Q: What does r²SCAN give for Na₃Au₂Bi₃ (0 1 0) (Cmcm)?
A: The surface formation energy is 0.32 J m-2.

Task: estimate the r²SCAN+rVV10 result for Bi₃AsTe₆ (R3m).
Answer: minimum site-exchange energy of two unlike atoms -0.21 eV

Q: What does r²SCAN give for a neutral Va_{Cu} center in Cu₂ZnIn₂S₅ (Cm)?
A: The vacancy-induced change in total magnetic moment is 0.11 μ_B.

Q: What does RPBE give for Sc₃TiN₄ (01-18) (R-3m) (slab: large)?
A: The DFT (RPBE) adsorption energy for H* is 0.21 eV, the DFT (RPBE) adsorption energy for N* is 1.21 eV and the hydrogen adsorption energy minus nitrogen adsorption energy calculated with the RPBE functional is -1.001 eV.

Q: What does r²SCAN+rVV10 give for SrCd₂Cl₆ (Pbcn)?
A: The self-trapping energy for holes is 0.91 eV, the depth of the hole polaron level is 2.53 eV and the activation energy for hole hopping is 0.117 eV.

Task: estimate the r²SCAN result for RuCuGe24Si32P6 (P1).
Answer: net magnetic moment μ 0.00 μB/atom

Q: What does r²SCAN give for CaInN (P4/nmm)?
A: The bulk modulus B is 77 GPa.

Q: What does a search for hops corrected in HSE06 (with a learned potential, which alone relaxed some or all structures) give for Zr₃GeO₈ (I-42m) (ion: Cu, by: interstitial, directions: 1)?
A: The HSE06 migration barrier of interstitial Cu along the lowest-energy path is 1.19 eV.

Q: What does RPBE give for the (001) surface of PuRu2Si2 (I4/mmm)?
A: The DFT (RPBE) adsorption energy for H* is -0.12 eV.

Task: estimate the r²SCANh result for Sr₁₆MnGe₁₅O₄₈ (Fm-3m) (remark: the magnetic order is undecided).
Answer: net magnetic moment μ 0.04 μB/atom

Task: estimate the PBEsol, at the ground state's structure result for Gd2O3 (Ia-3).
Answer: estimated depth of the Ce³⁺ 5d level below the conduction band edge 0.39 eV

Q: What does GGA-PBEsol give for Sc₄C₂As (Cmcm) (remark: the magnetic order is undecided)?
A: The maximum on-site magnetic moment is 0.13 μ_B, the magnetization is 0.08 T and the magnitude of the spin polarization at the Fermi level is 9 %.

Task: estimate the GGA-PBEsol result for In₆WO₁₂ (R-3).
Answer: cell volume per atom 12.3 Å³ per atom
Experiment gives it a volume of 12.19 Å³/atom (diffraction).

Task: estimate the HSE result for alpha′-hafnium molybdate.
Answer: formation energy -2.41 eV atom⁻¹

Task: estimate the r²SCAN result for Ta₄Nb₂W₃ (P-3m1).
Answer: G-modulus 64 GPa and Young modulus 175 GPa

Q: What does GGA-PBEsol give for Ti₅Si₄ (0 2 1) (Pnma)?
A: The surface formation energy is 2.25 J m-2.

Task: estimate the r²SCAN result for LiTaO₂ (P6₃/mmc).
Answer: bulk modulus B 176 GPa

Task: estimate the r²SCAN+rVV10, without spin-orbit coupling, over all directions result for SrCeN₂ (R-3m).
Answer: CBM effective mass 6.26 m0

Task: estimate the r²SCAN result for HP-Bi2O3 (P31c).
Answer: electron effective mass for density of states calculations 0.34 m0, m*_DOS,h 2.72 m0, minimum CB to CB+1 separation ΔE_min around the CBM 0.32 eV, electron effective mass in the lightest direction 0.33 m0, heaviest principal electron mass 0.39 m0 and energy of the lowest opposite-spin conduction state above the conduction band minimum 0.00 eV

Q: What does r²SCAN give for Ag₂CrF₈ (P2₁/c)?
A: The bulk modulus B is 18 GPa.

Q: What does r²SCAN+U give for BaMn₂Fe₄O₁₁ (Cc)?
A: The bulk modulus B is 167 GPa.

Q: What does r²SCAN+rVV10 give for Li2Co3NbO8 (R-3m)?
A: The cell volume per atom is 9.5 Å³ per atom.

Q: What does r²SCAN give for Y₆WO₁₂ (R-3)?
A: The formation energy is -3.63 eV atom⁻¹.
In experiments on it, the formation enthalpy is -6694 kJ/mol.

Q: What does derived from a search for surface states (r²SCAN+rVV10) give for ordered In₀.₅Al₀.₅Sb (P-4m2) (remark: may differ on a face or cut of like energy)?
A: The semilocal Eg(surface)/Eg(bulk) is 74 %.

Task: estimate the r²SCAN+rVV10 result for Cu₂HgSnSe₃S (Cm).
Answer: mass density 6.34 g/cm3, energy relative to competing phases 17 meV/atom and energy of cohesion 3.29 eV atom⁻¹

Q: What does RPBE give for Tl₂BiTe₃ (1 0 3) (Immm)?
A: The surface formation energy is 0.06 J m-2.

Q: What does G0W0@r²SCAN give for BaGa₂As₂ (P2₁/c)?
A: The computed G0W0 band gap is 1.87 eV.

Task: estimate the r²SCAN result for Ni₁₃Zn₃ (1 2 2) (Amm2).
Answer: surface formation energy 2.04 J m-2

Task: estimate the r²SCANh result for Mg₄Zn₁₂TeSe₁₅ (Cm).
Answer: formation energy -1.02 eV atom⁻¹

Q: What does r²SCAN give for YZn₃Ga (I4mm)?
A: The bulk modulus B is 87 GPa.

Q: What does r²SCAN+rVV10 give for ThMo₂Ge₂C (P4/mbm)?
A: The G-modulus is 93 GPa and the Young modulus is 237 GPa.

Q: What does HSE06+D3 give for Cu2ZnGeTe2S2 (C2)?
A: The computed band-gap energy is 1.26 eV.